Compound & Symmetry & Case & Theory & Remark & Volume [Å³ per atom] & lab value \\
\hline
Zn2Cd2SeTe3 & R3m & -3.6% biaxial strain in the (0001) plane & r2SCAN+D4 & - & 29 & - \\
HgBr & P63mc & - & r2SCAN+D3(BJ) & doubtful & 31 & HgBr (I4/mmm): volume = 30.00 Å³/atom (diffraction) \\
LiCaSb & P4/nmm, No. 129 & +1% biaxial strain in the (001) plane & PBEsol & - & 25 & - \\
fluorite-type MgF₂ & - & at 8 GPa & PBEsol & - & 9 & MgF2 (P42/mnm) at ambient pressure: volume = 10.73 Å³/atom (diffraction) \\
In2GaAl3N6 & P3m1 & - & PBE & - & 13 & - \\
AgPd₆AuSn₄ & P-3m1, No. 164 & at 6 GPa & PET-MAD-S 1.6 (machine-learned potential) & - & 17 & - \\
Si & Pm-3m & - & AM05 & - & 16 & Si (Fd-3m): volume = 20.02 Å³/atom (300 K, diffraction) \\
SnC & P3m1, No. 156 & - & rev-vdW-DF2 & - & 17 & - \\